Simulation summary

According to WC, orthorhombic zinc tin nitride (Pna2₁, No. 33) (remark: doubtful: the gap is so narrow that the bands may be crossed or inverted) has a computed smallest direct gap of 0.032 eV.
According to GW (G0W0@PBEsol), In₂GaP₃ (Imm2, No. 44) (-0.75% strain applied along the [100] axis) has a computed smallest direct gap of 1.659 eV.
At the HSE06@PBE level, ordered Sn₀.₅Si₀.₅O₂ (Pmma, No. 51) (at a pressure of 1.5 GPa) shows a computed smallest direct gap of 4.335 eV.
According to revPBE, cuprite dicopper oxide has a computed smallest direct gap of 0.469 eV. As measured, it has a band gap of 2.1 eV (cuprite).
According to HSE06@PBE, ordered Ga₁.₅Al₀.₅O₃ (Cm, No. 8) (uniaxial strain ∥ [001]: +1.5%, transverse dimensions constant) has a computed smallest direct gap of 4.182 eV. Experiment gives Ga1.5Al0.5O3 (alloy, monoclinic beta, C2/m) a band gap of 5.15 eV (film, XPS energy loss onset).
According to HSE03, TiSnS₄ (I4̄, No. 82) (-1.5% strain applied along the [001] axis) has a computed smallest direct gap of 2.086 eV.
At the DFT (r2SCAN) level, KCu₂TaSe₄ (Ama2, No. 40) (biaxially strained by +2% in the (010) plane) shows a computed smallest direct gap of 2.009 eV.
According to RPBE, 3C-carborundum (biaxially strained by +1% in the (001) plane, cell otherwise fixed) has a computed smallest direct gap of 4.746 eV. As measured, unstrained SiC (3C, F-43m) has a smallest direct gap of 5.8 eV (X5v-X1c critical point transition, assigned with band calculation, reflectivity).